[DFT (LDA)] VTa in P4/nmm, on the lattice of VW: density of states N(E) averaged over approximately EF ± 0.2 eV = 1.343 states/eV per atom, average Fermi velocity = 4.402 10⁵ m/s
[DFT (LDA)] GaCuZnIr in No. 216: volume = 12.9 Å3/atom
[DFT-PBEsol] ordered Nb0.5Ta0.5Mo2 in No. 65: volume = 16.0 Å3/atom
[DFT-PBEsol] anti-CdCl2-type Y2C, +1.6% biaxial strain parallel to (0001), zero out-of-plane strain: lowest ω_opt(Γ) (< 0 if imaginary) = 130.6 cm⁻¹
[DFT-PBEsol] Nb2O5 in No. 12, +3% uniaxial deformation along [001]: volume = 18.0 Å3/atom [experiment: unstrained Nb2O5 (C2/m): volume 14.64 Å³/atom (diffraction)]
[RS-DDH] cristobalite-type BAsO4 in I-4, +2.4% biaxial strain in the (110) plane, other dimensions held: calculated E_gap = 8.20 eV
[DFT-r2SCAN] ordered In0.8Al0.2Sb in No. 119: lowest ω_opt(Γ) (< 0 if imaginary) = 36.75 cm⁻¹
[PET-OMat-S+D3(BJ) (machine-learned potential)] InAl7As5Bi3 in No. 160: enthalpy of formation = -0.10 eV/atom